Computed values

AlN (aluminium nitride), interstitial N adjacent to a Si substitutional on Al (N$_\text{i}$–Si$_\text{Al}$), charge 0, atom: Si with 4 N at 1.65 to 1.77 Å, part of the defect | r2SCAN ΔSCF (remark: such values missed their lab check; the frozen core may make Si's shifts 10 to 20% too large) | Si 2p XPS chemical shift vs. Si on the Al site (q = +1) -1.22 eV | Si 2p BE shift due to initial-state effects, relative to the Si-on-Al defect at q = +1 -1.21 eV | final-state component of the Si 2p CLS (vs. Si_Al with q = +1) -0.01 eV
bare (110)-oriented molybdenum surface, C atom (bonded to 3 H and C; one of 4 alike) of intact adsorbed Si(OEt)4, coverage 0.89 × 10¹⁴ cm⁻² | PBEsol ΔSCF on r2SCAN+rVV10 geometries (remark: not checked against measurements; partly dissociated, with a bond stretched by over 18%; the hole is probably overscreened in this small cell; a charge-transfer final state, so the main line may lie higher) | core-level C 1s binding-energy shift (relative to C bonded to 3 H and C in gaseous Si(OEt)4, after adding the adsorbate-free surface's work function) -0.07 eV
AuLuSi (P-6m2), r2SCAN-relaxed structure | DFT-PBEsol | ⟨v$_{F}$⟩ 5.61 ×10⁵ m/s
IrSi (iridium monosilicide) (Pnma), (101) surface plane, outer planes as cut: Si/Si/Si/Ir2 at depths of 0.0/1.0/1.5/1.7 Å, axes: 5.6 × 3.3 × 6.3 Å | rev-vdW-DF2 (remark: not checked against measurements) | work function Φ 5.10 eV; vs observed: IrSi (Pnma): work function = 5.08 eV (photoemission in UHV)
Al interstitial in a-Si$_{2}$N$_{2}$O, q = 0, cell-to-cell mean | DD-PBE0 on r2SCAN geometries (remark: not checked against measurements; a learned potential made the glass; a saddle is unconfirmed; a lower path may be missing; charge or spin leaves the guest in some cells; the guest binds to a flaw of the glass in some cells) | energy barrier to migrate 10 Å from the most stable site 4.48 eV
Gd,Ti-codoped m-HfO$_{2}$ (P21/c), 6.25% Gd and 3.12% Ti per cation site, compensating V_O on 1.56% of O sites, σ = 0, single SQS configuration, Hf$_{29}$Gd$_{2}$TiO$_{63}$ | hybrid DFT (HSE06) (remark: not checked against measurements) | pseudocubic lattice parameter, shortest axis 5.157 Å | middle pseudocubic lattice parameter 5.189 Å | length of the longest pseudocubic cell edge 5.311 Å
2H-tungsten(IV) selenide, H at an interstitial site adjacent to a N substitutional on Se (H$_\text{i}$–N$_\text{Se}$), 2H polytype, at the measured lattice, charge 0, C3v symmetry, local vibrational mode: the 2nd highest of 5, a bend or wag of H across its bond to N, 2-fold degenerate | RPBE | vibrational frequency in the harmonic approximation 878 cm-1
solid Cu(C9H27Si4)(C5H8N2) (C9H27Si4 has SMILES C[Si](C)(C)[Si-]([Si](C)(C)C)[Si](C)(C)C, C5H8N2 has SMILES Cn1[c-][n+](C)cc1), molecular crystal, space group C2/c, Z = 4 in the primitive cell | r2SCAN-D4//rev-vdW-DF2 (remark: the same calculation in rev-vdW-DF2 missed its lab check on differences between like compounds) | magnitude of the static lattice energy (vibrations neglected) 129.8 kJ mol⁻¹ | heat of sublimation at 298 K (approximated as static energy − 2RT) 124.9 kJ mol⁻¹ | D4 dispersion contribution to the static sublimation energy 83.4 kJ mol⁻¹